- α-WB (I41/amd): vdW-DF3-opt2 bulk elastic modulus 352 GPa; vs measured: bulk modulus = 381 GPa (powder, radial X-ray diffraction in a diamond anvil cell to 36 GPa)
- C54 TiSi₂: vdW-DF2 aggregate shear modulus 91.9 GPa, polycrystalline elastic modulus E 215 GPa, orientation-averaged Poisson's ratio 0.170, elastic stiffness coefficient c11 238 GPa, elastic stiffness coefficient c12 12.0 GPa, elastic stiffness coefficient c13 72.5 GPa; vs measured: shear modulus = 116.9 GPa (single crystal, Hill average of Nakamura's measured elastic constants), Young's modulus = 260 GPa, Poisson's ratio = 0.24
- tungsten boride (W₅B₂₁) (No. 176): vdW-DF3-opt2 bulk elastic modulus 287 GPa
- L12 TiRh₃: r²SCAN+D3 vL 6.52 km/s, transverse sound velocity 3.68 km/s, TD 505 K; vs measured: Debye temperature = 526 K (calorimetric)
- cerium ruthenium silicide (CeRu₂Si₂) (No. 139): optB88-vdW E_f -0.81 eV per atom
- C15 LuRh₂: r²SCAN+D3 E_f -0.79 eV per atom
- ferberite (FeWO₄): vdW-DF2 (remark: in its own antiferromagnetic order) magnetic moment 0.00 μB/atom
- enargite-type Cu₃PS₄, on the r2SCAN structure: PBE0 computed bandgap 2.95 eV
- AlB2-type MgB₂ (No. 191): HSE06+D3 E_f -0.19 eV per atom; vs measured: formation enthalpy = -13.3 kcal/mol (298 K)
- CsCl-type GdRh: vdW-DF-cx atomic volume 19.9 Å3/atom; vs measured: volume = 20.27 Å³/atom (diffraction)
- Tl3AsSe3 (R3m): vdW-DF-cx a 9.828 angstrom, cell parameter along the c axis 7.053 angstrom; vs measured: a = 9.8, c = 7.08 Å
- Pd2TiIn (Fm-3m): LAK atomic volume 17.3 Å3/atom